Simulation summary

| formula | symmetry | case | method | remark | highest Γ-point phonon frequency [cm^-1] | lab value |
|---|---|---|---|---|---|---|
| HP3-silicon disulfide | - | - | PET-OMat-S (machine-learned potential) | without LO-TO splitting | 528 | SiS2 (bulk chain structure of edge-sharing tetrahedra, Ibam): highest zone-centre phonon 630 cm⁻¹ (Raman) |
| MoNi6Al | P4/mmm | - | GGA-PBEsol | without LO-TO splitting | 326 | - |
| gallium(II) sulfide | R-3m | -0.5% strain applied along the [0001] axis | rev-vdW-DF2 | without LO-TO splitting | 354 | GaS (3R rhombohedral R-3m): highest zone-centre phonon 362 cm⁻¹ (film, Raman) |
| 2H-gold | - | - | PET-OMAD-S (machine-learned potential) | without LO-TO splitting | 143 | - |